Measurements on MnZn3 (Pm-3m) find a volume of 14.38 Å³/atom (diffraction). r²SCAN predicts that MnZn3 (P63/mmc) has a V/N of 13.9 Å3/atom.